DFT results

GePb8C3 [P3m1]; LDA; calculated band gap: 0.0 eV
trigonal Sc₂CF₂ [P3̄m1, trigonal]; HSE; calculated band gap: 1.9 eV
baddeleyite-type titanium(IV) oxide [P2₁/c, monoclinic], +3% uniaxial strain along [010]; HSE; calculated band gap: 3.7 eV; vs experimental value: unstrained TiO2 (anatase, I41/amd): band gap 3.2 eV (bulk)
VCu [P4/mmm]; r²SCAN; calculated band gap: 0.0 eV
Cu2HgSnS4 [I-42m], at 2 GPa; LDA; calculated band gap: 0.0 eV; vs experimental value: Cu2HgSnS4 (I-42m) at ambient pressure: band gap 0.9 eV (powder, diffuse reflectance)
tetragonal FePt₂Co [P4/mmm, tetragonal]; GGA-PBEsol; calculated band gap: 0.0 eV
BaNi3 [R-3m], -3% biaxial strain in the (0001) plane; TM; calculated band gap: 0.0 eV
monoclinic SnTl₂F₂Cl₄ [C2/m, monoclinic], -1% biaxial strain in the (001) plane; vdW-DF-cx; calculated band gap: 2.7 eV